Task: estimate the r2SCAN meta-GGA result for chalcopyrite cadmium germanium phosphide (space group I-42d, no. 122).
Answer: formation enthalpy -0.16 eV/atom
When it is measured, the formation enthalpy is -97.2 kJ/mol.

Task: estimate the DFT (PBEsol) result for Ti$_{2}$Co$_{4}$CuRh (space group P4/mmm, no. 123) (at a pressure of 10 GPa).
Answer: electronic density of states near the Fermi level (within about 0.4 eV) 1.005 states/eV per atom, electron spin polarization in an energy window around E$_{F}$ -17.11 % and largest atomic spin magnetic moment 0.560 μ_B

Q: What does DFT (PBEsol) give for Mn$_{6}$NiBi$_{2}$ (space group P-62m, no. 189) (remark: doubtful)?
A: The electron spin polarization in an energy window around E$_{F}$ is 20.52 %.

Q: What does r2SCAN+D3(BJ) give for carbon dioxide-III (space group Cmce, no. 64) (at a pressure of 2 GPa)?
A: The V/N is 12.2 Å^3/atom.
In the lab, CO2 (Pa-3) at ambient pressure shows a volume of 14.82 Å³/atom (150 K, diffraction).

Q: What does optB88-vdW give for HfTe$_{3}$Se (space group Ama2, no. 40)?
A: The V/N is 30.7 Å^3/atom.

Q: What does r2SCAN meta-GGA give for Rb2Pt3S4 (space group Fmmm) (-3% biaxial strain in the (001) plane)?
A: The calculated direct band gap is 1.697 eV.

Task: estimate the optB88-vdW result for C$_{6}$Br$_{6}$ (space group P2$_{1}$/c, no. 14) (constrained to the C$_{6}$I$_{6}$ lattice).
Answer: average electron effective mass 0.74 m_0

Q: What does HSE06 hybrid DFT give for WAl$_{12}$ (space group Im-3, no. 204) (remark: doubtful: it includes the strain energy of another functional's geometry)?
A: The formation enthalpy is -0.10 eV/atom.

Q: What does r2SCAN meta-GGA give for BaPb2O3 (space group C2/c) (at 2 GPa)?
A: The unit-cell parameter a is 5.676 Å, the lattice parameter b is 11.06 Å, the cell length c is 7.946 Å, the density is 7.993 g/cm³, the average nearest-neighbor distance ⟨d$_{NN}$⟩ is 2.267 Å and the ⟨d⟩ from the Pb site to its 3 NNs is 2.217 Å.

Task: estimate the PET-OMat-S (machine-learned potential) result for Co$_{7}$Al$_{2}$ (space group P-3m1, no. 164) (remark: without LO-TO splitting).
Answer: maximum zone-center phonon frequency (no LO-TO splitting) 351 cm^-1

Q: What does r2SCAN meta-GGA give for BaSr$_{5}$Au$_{4}$Zn$_{4}$As$_{8}$ (space group C2/m, no. 12) (at a pressure of 0.5 GPa)?
A: The largest Au–ligand distance in the first coordination shell is 2.565 Å and the dilatation ΔV/V is -0.843 %.

Q: What does DFT (PBEsol) give for Ti$_{2}$NbMo$_{5}$ (space group I4/mmm, no. 139)?
A: The V/N is 15.5 Å^3/atom.